Computed values

According to r²SCAN+rVV10, the (101̄4) face of iron germanide Fe₅Ge₂ in R3̄m, rhombohedral has a WF of 4.44 eV. According to r2SCAN, the zirconium aluminum oxide Zr₃AlO in Cmcm, orthorhombic has a formation energy per atom of -1.42 eV atom⁻¹. According to r2SCAN, the zirconium titanium carbide ZrTiC in Imma, orthorhombic has a magnetic moment per atom of 0.00 Bohr magnetons per atom. At the diffusion Monte Carlo on cohesion (with LDA's fixed nodes) level, Ba₂MgC₃O₉ in P31c, trigonal shows an E_coh (DMC) of 5.89 eV atom⁻¹. At the r2SCAN level, the calcium yttrium sulfide CaY₆S₈ in Fm3̄m, cubic shows a shear modulus G of 53 GPa and a Young's modulus of elasticity of 131 GPa. At the r²SCAN+rVV10 level, ordered AlAs₀.₅P₀.₅ in I4̄2d, tetragonal shows an incompressibility of 85 GPa. At the r2SCAN level, L10 NiCo shows a cell volume per atom of 10.6 Å^3/atom. At the r²SCAN+U level, the (001) face of TiCrLaCaO₆ in Pc, monoclinic shows a surface energy σ of 1.43 J m⁻². According to r2SCAN, Mn3GeO6 in R3 has a shear modulus G of 69 GPa and a Young's modulus of elasticity of 185 GPa. According to r²SCAN+rVV10, the potassium lithium indium arsenide K₂LiInAs₂ in Cmce, orthorhombic has an incompressibility of 29 GPa. At the HSE06 level, the strontium platinum oxide Sr₂PtO₃ in Immm, orthorhombic shows a calculated min. direct gap of 2.54 eV. At the PBEsol level, the (110) face of intermetallic AuGa in Pnma, orthorhombic shows a WF of 4.47 eV. At the HSE06 level, the gallium sulfide Ga₂S₃ in R3̄c, rhombohedral shows a cell volume per atom of 18.1 Å^3/atom. Experiment gives Ga2S3 (Cc) a volume of 21.34 Å³/atom (294 K, diffraction). According to r2SCAN, the zinc beryllium telluride ZnBe₂Te₃ in Cc, monoclinic has a magnetic moment per atom of 0.00 Bohr magnetons per atom. According to r²SCAN+rVV10, the lithium magnesium arsenide LiMgAs in P4/nmm, tetragonal has a cell volume per atom of 20.1 Å^3/atom. At the r2SCAN level, the (102) face of intermetallic Li₃RhAl₄ in I4/mmm, tetragonal shows a WF of 3.50 eV. According to r2SCAN, the barium strontium bromide BaSr₂Br₆ in P3̄1m, trigonal has a mass density of 3.62 g/cm³, a signed distance to the hull of all other phases (positive above) of 49 meV/atom and a cohesive energy Ec of 3.93 eV atom⁻¹. According to r²SCAN+rVV10, the (100) face of α-Li₃BO₃ has a valence band maximum below the vacuum level of 5.21 eV. According to r2SCAN, alpha-Sr₃P₂O₈ has a magnetic moment per atom of 0.00 Bohr magnetons per atom. According to r2SCAN, the strontium chromium oxide SrCr₁₀O₁₅ in Cmce, orthorhombic has a maximum on-site magnetic moment of 2.65 Bohr magnetons, a volume magnetization μ0M of 0.00 T, an absolute value of the spin polarization at EF of 0.00 % and an E(lowest non-FM order) − E(FM) of -85 meV per magnetic atom. At the HSE06 level, MgCd3S4 in P-43m shows a calculated band-gap energy of 2.70 eV. At the r²SCAN+rVV10 level, D019 Mg₀.₇₅Cd₀.₂₅ shows a mass density of 3.65 g/cm³, a signed distance to the hull of all other phases (positive above) of -8 meV/atom, a cohesive energy Ec of 1.77 eV atom⁻¹ and a DOS at the Fermi level of 0.28 per eV per atom. At the r2SCAN level, the zirconium niobium carbide ZrNb₂C₂ in Immm, orthorhombic shows a mass density of 7.06 g/cm³, a signed distance to the hull of all other phases (positive above) of 14 meV/atom, a cohesive energy Ec of 7.50 eV atom⁻¹ and a DOS at the Fermi level of 0.29 per eV per atom. At the diffusion Monte Carlo on cohesion (with LDA's fixed nodes, against r²SCAN) level, BaSF in Cmce shows a DMC correction to the cohesive energy of -0.06 eV atom⁻¹. According to r2SCAN, NdCo12B6 in R-3m has an incompressibility of 214 GPa. At the PBEsol+DMFT at 300 K with a fixed double counting level, the iron cobalt boride FeCoB₂ in Pmc2₁, orthorhombic (double counting: fixed, bands: pbesol, kelvin: 300) shows a DMFT magnetic-ion character of the band-edge states (lesser of the two edge values, 0 if there is no gap or a broad band defines it) of 0.00 %. At the DD-r²SCANH with spin-orbit coupling level, HgCu₂SiSeS₃ in Cm, monoclinic shows a calculated band-gap energy of 1.29 eV. According to HSE06, P₄S₉ in P2₁/c, monoclinic has a calculated band-gap energy of 3.49 eV. At the a learned potential, quasi-harmonic to first order, on a structure that the potential relaxed and DFT didn't level, sulvanite NbCu₃S₄ in P4̄3m, cubic shows a mean linear thermal expansivity at 300 K calculated with a machine-learned force field (MLFF) of 13.1 ×10⁻⁶ K⁻¹, an average linear CTE (300–1000 K, MLIP) of 14.0 ×10⁻⁶ K⁻¹, a thermodynamic Grüneisen parameter at 300 K computed with a machine-learned interatomic potential of 0.88, a thermal pressure coefficient at 300 K from a machine-learning potential of 1.58 MPa/K, an axial thermal expansivity along a at T = 300 K using a machine-learned force field of 13.1 ×10⁻⁶ K⁻¹ and a linear thermal expansivity parallel to b at T = 300 K (machine-learned force field) of 13.1 ×10⁻⁶ K⁻¹. According to GW (G₀W₀@HSE06), RaMo2TeO9 in P21 has a calculated band-gap energy of 5.14 eV. At the HSE06 level, the sodium nickel tin oxide Na₂NiSn₃O₈ in R3m, rhombohedral shows a formation energy per atom of -1.64 eV atom⁻¹. According to r²SCAN+rVV10, the silver zinc indium telluride AgZnInTe₃ in Cm, monoclinic has a magnetic moment per atom of 0.00 Bohr magnetons per atom.